First-principles data

Formula; Symmetry; Case; Functional; V/N [Å^3/atom]; measured
CuAgZnSiSe2Te2; #5; -; r²SCAN; 25.4; -
Li4OBr2; I4/mmm; +1% biaxial strain in the (110) plane; r²SCAN; 15.1; -
lithium niobate-type zinc metagermanate; -; -2.4% biaxial strain parallel to (11-20); GGA-PBEsol; 9.3; -
Ga3VO7 (gallium vanadium oxide); #160; -; HSE; 11.9; -
CoFe; C2/m; +3% biaxial strain in the (001) plane; PET-OMat-S (machine-learned potential); 10.8; unstrained CoFe (Pm-3m): volume = 11.66 Å³/atom (diffraction)
C12H4F4Cl2O2; #2; -; rVV10; 12.3; -
GaVO4; Cmcm; -; MACE-MPA-0 (machine-learned potential); 12.3; -
PbTi3O7 (lead titanium oxide); #11; -; r²SCAN; 12.2; -
rock-salt TaC; Fm-3m; -1.2% biaxial strain in the (111) plane; r²SCAN; 10.9; unstrained TaC (Fm-3m): volume = 11.04 Å³/atom (diffraction)
Ge4SSe2Te; #119; -; r²SCAN; 22.7; -
KLaSn2O6 (potassium lanthanum tin oxide); #123; +1.2% [100] uniaxial strain; GGA-PBEsol; 13.5; -
Zr6GeBi2; #174; -; r²SCAN; 22.9; -
Fe-Co-Pt-Ni compound Fe5Co5PtNi; #44; +1% biaxial strain parallel to (001); EAM (force field); 11.4; -
CuGaCl4; I-4; -; PET-MAD-S 1.6 (machine-learned potential); 24.9; CuGaCl4 (P-42c): volume = 24.90 Å³/atom (288 K, diffraction)
KTlI2 (potassium thallium iodide); #166; under 2 GPa pressure; PET-OMat-S (machine-learned potential); 40.6; -
Lu2Pb2O7 (lutetium lead oxide); #227; under 4 GPa pressure; GGA-PBEsol; 13.1; -